First-principles data

According to HSE06 hybrid DFT, Ca₂CoO₄ (Pnma) has a largest atomic moment of 3.07 μB, a magnetisation of 0.00 T and a lead of parallel spins over the best other order of -4 meV per magnetic atom. According to r2SCAN+rVV10, Co₃O₄ (P2/m) has a largest atomic moment of 2.47 μB, a magnetisation of 0.00 T and a lead of parallel spins over the best other order of -22 meV per magnetic atom. Measurements on Co3O4 (normal spinel, Fd-3m) find an ordered moment of 3.02 μB (for Co). At the DFT (PBE) level, Eu2SiO4 (P21) shows a largest atomic moment of 6.71 μB, a magnetisation of 1.51 T and a lead of parallel spins over the best other order of 5 meV per magnetic atom. In experiments on Eu2SiO4 (P21/c), the ordered moment is 6.45 μB (for Eu, saturation magnetization per Eu ion). In experiments on Eu2SiO4 (orthorhombic, Pnma), the saturation moment per atom is 1.86 μB (single crystal, 0 K). According to r2SCAN meta-GGA, BaMn2N2 (P21/c) has a largest atomic moment of 2.95 μB, a magnetisation of 0.00 T and a lead of parallel spins over the best other order of -309 meV per magnetic atom. According to r2SCAN meta-GGA, Ta3V3IrAu (R3) has a largest atomic moment of 0.68 μB, a magnetisation of 0.06 T, a size of the spin polarisation at Fermi level of 19 % and a lead of parallel spins over the best other order of -4.9 meV per magnetic atom. According to r2SCAN meta-GGA, TiCu₂H (P4/nmm) has a largest atomic moment of 0.31 μB, a magnetisation of 0.16 T, a size of the spin polarisation at Fermi level of 15 % and a lead of parallel spins over the best other order of 1 meV per magnetic atom. According to r2SCAN+U, Cs₃K₂Co₂F₁₂ (Pm) (remark: the magnetic order is undecided) has a largest atomic moment of 0.86 μB, a magnetisation of 0.03 T and a lead of parallel spins over the best other order of 0.0 meV per magnetic atom. At the r2SCAN meta-GGA level, Tl₂Ba₂CuO₆ (I4/mmm) shows a largest atomic moment of 0.45 μB, a magnetisation of 0.00 T, a size of the spin polarisation at Fermi level of 0.0 % and a lead of parallel spins over the best other order of -38 meV per magnetic atom.